Compound; Space group; System; Functional; Remark; Result; observed
nickel platinum silicide NiPt6Si; No. 123; -; MACE-MPA-0 (machine-learned potential); -; formation enthalpy -0.19 eV/atom; -
6H-ZnS; -; -1.5% biaxial strain in the (0001) plane; HSE06@PBE; -; calculated smallest valence-to-conduction band gap at the same k-point 3.235 eV; unstrained ZnS (6H, P63mc): band gap = 3.84 eV
monoclinic HfO2; -; +3% uniaxial strain along [100], other dimensions held; DFT-PBE; doubtful; "nearest-neighbor distance averaged over all atoms 2.112 Å; shortest O–neighbor distance in the first coordination shell 2.077 Å; longest O–neighbour distance in the first coordination sphere 2.292 Å"; -
Pr-Fe-Ga-Pb compound PrFe2GaPb; No. 107; -; LAK; "not the ground state; 4f moments left out"; magnetization M 0.96 μB per atom; -
aluminum gallium oxide AlGa3O6; No. 8; -1% biaxial strain in the (010) plane; PBE0@PBE; -; calculated band-gap energy 5.33 eV; Al0.5Ga1.5O3 (alloy, monoclinic beta, C2/m): band gap = 5.15 eV (film, XPS energy loss onset)
Ti2SSe3; P3m1; -; DFT (LDA); doubtful; D(E) averaged from about 0.2 eV below to about 0.2 eV above EF 0.329 states/eV per atom; -
cadmium indium aluminum oxide CdInAlO4; No. 74; -; DFT-PBE; doubtful; directionally averaged hole effective mass (harmonic mean) 1.419 m_0; -
WMoGeSi3; Cm; -; PET-MAD-S 1.6 (machine-learned potential); -; formation enthalpy -0.27 eV/atom; -